Calculated properties

Q: What does Boltzmann equation in r2SCAN+U give for NiTaO$_3$ (P-1, no. 2) (remark: without scattering by spins)?
A: The ratio of the best direction's lattice thermal conductivity to the worst's at 300 K by the Boltzmann equation in r2SCAN+U is 1.24, the lattice thermal conductivity in its worst direction at 300 K by the Boltzmann equation in r2SCAN+U is 7.97 W/(m K) and the mean lattice thermal conductivity at 300 K by the Boltzmann equation in r2SCAN+U is 8.98 W/(m K).

Q: What does Boltzmann equation in r2SCAN+U give for CaCoTi(PO$_4$)$_3$ (R3c, no. 161) (remark: without scattering by spins)?
A: The ratio of the best direction's lattice thermal conductivity to the worst's at 300 K by the Boltzmann equation in r2SCAN+U is 1.03, the lattice thermal conductivity in its worst direction at 300 K by the Boltzmann equation in r2SCAN+U is 1.89 W/(m K), the mean lattice thermal conductivity at 300 K by the Boltzmann equation in r2SCAN+U is 1.93 W/(m K) and the mean lattice thermal conductivity in r2SCAN+U at 300 K in grains of 50 nm is 1.6 W/(m K).

Task: estimate the Boltzmann equation in r2SCAN+U result for CsCuO$_2$ (Cmcm, no. 63).
Answer: ratio of the best direction's lattice thermal conductivity to the worst's at 300 K by the Boltzmann equation in r2SCAN+U 10.78, lattice thermal conductivity in its worst direction at 300 K by the Boltzmann equation in r2SCAN+U 1.08 W/(m K), mean width of the phonons, as a share of their frequency, in r2SCAN+U at 300 K 4.1 % and mean lattice thermal conductivity at 300 K by the Boltzmann equation in r2SCAN+U 4.62 W/(m K)

Task: estimate the Boltzmann equation in r2SCAN+U result for LiCoAsO4 (Pnma) (remark: without scattering by spins).
Answer: ratio of the best direction's lattice thermal conductivity to the worst's at 300 K by the Boltzmann equation in r2SCAN+U 1.67, lattice thermal conductivity in its worst direction at 300 K by the Boltzmann equation in r2SCAN+U 1.69 W/(m K) and mean lattice thermal conductivity in r2SCAN+U at 300 K 2.36 W/(m K)

Task: estimate the Boltzmann equation in r2SCAN+U result for NiGeO3 (R3c) (remark: without scattering by spins).
Answer: ratio of the best direction's lattice thermal conductivity to the worst's at 300 K by the Boltzmann equation in r2SCAN+U 1.17, lattice thermal conductivity in its worst direction at 300 K by the Boltzmann equation in r2SCAN+U 16.81 W/(m K) and mean lattice thermal conductivity in r2SCAN+U at 300 K 17.78 W/(m K)

Q: What does Boltzmann equation in r2SCAN+U give for orthorhombic Gd$_2$TiO$_5$ (remark: without scattering by spins)?
A: The ratio of the best direction's lattice thermal conductivity to the worst's at 300 K by the Boltzmann equation in r2SCAN+U is 1.80, the lattice thermal conductivity in its worst direction at 300 K by the Boltzmann equation in r2SCAN+U is 5.27 W/(m K) and the mean lattice thermal conductivity in r2SCAN+U at 300 K is 6.78 W/(m K).

Task: estimate the Boltzmann equation in r2SCAN+U result for MgNiAs$_2$O$_7$ (P2$_1$/c, no. 14) (remark: without scattering by spins).
Answer: ratio of the best direction's lattice thermal conductivity to the worst's at 300 K by the Boltzmann equation in r2SCAN+U 1.46, lattice thermal conductivity in r2SCAN+U at 300 K in the worst direction 2.86 W/(m K) and mean lattice thermal conductivity at 300 K by the Boltzmann equation in r2SCAN+U 3.50 W/(m K)

Experiment gives NiGa2O4 (alloy, Fd-3m) a thermal conductivity of 4 W/(m K) (film, 40 nm, 295 K, time-domain thermoreflectance).
Q: What does Boltzmann equation in r2SCAN+U give for NiGa2O4 (Imma) (remark: without scattering by spins)?
A: The ratio of the best direction's lattice thermal conductivity to the worst's at 300 K by the Boltzmann equation in r2SCAN+U is 1.04, the lattice thermal conductivity in its worst direction at 300 K by the Boltzmann equation in r2SCAN+U is 35.39 W/(m K) and the mean lattice thermal conductivity in r2SCAN+U at 300 K is 36.0 W/(m K).

Q: What does Boltzmann equation in r2SCAN+U give for O3-NaCrO2 (R-3m) (remark: without scattering by spins)?
A: The ratio of the best direction's lattice thermal conductivity to the worst's at 300 K by the Boltzmann equation in r2SCAN+U is 2.86, the lattice thermal conductivity in its worst direction at 300 K by the Boltzmann equation in r2SCAN+U is 11.01 W/(m K) and the mean lattice thermal conductivity in r2SCAN+U at 300 K is 24.66 W/(m K).

Q: What does Boltzmann equation in r2SCAN+U give for NiTeO$_3$ (Pnma, no. 62) (remark: without scattering by spins)?
A: The ratio of the best direction's lattice thermal conductivity to the worst's at 300 K by the Boltzmann equation in r2SCAN+U is 1.10, the lattice thermal conductivity in its worst direction at 300 K by the Boltzmann equation in r2SCAN+U is 4.38 W/(m K) and the mean lattice thermal conductivity at 300 K by the Boltzmann equation in r2SCAN+U is 4.54 W/(m K).

Task: estimate the Boltzmann equation in r2SCAN+U result for Cu3VO6 (Cmc21) (remark: without scattering by spins).
Answer: ratio of the best direction's lattice thermal conductivity to the worst's at 300 K by the Boltzmann equation in r2SCAN+U 3.19, lattice thermal conductivity in its worst direction at 300 K by the Boltzmann equation in r2SCAN+U 0.69 W/(m K) and mean lattice thermal conductivity in r2SCAN+U at 300 K 1.47 W/(m K)

Task: estimate the Boltzmann equation in r2SCAN+U result for SrZnCo(PO$_4$)$_2$ (P-1, no. 2) (remark: without scattering by spins).
Answer: ratio of the best direction's lattice thermal conductivity to the worst's at 300 K by the Boltzmann equation in r2SCAN+U 1.25, lattice thermal conductivity in r2SCAN+U at 300 K in the worst direction 2.00 W/(m K) and mean lattice thermal conductivity at 300 K by the Boltzmann equation in r2SCAN+U 2.24 W/(m K)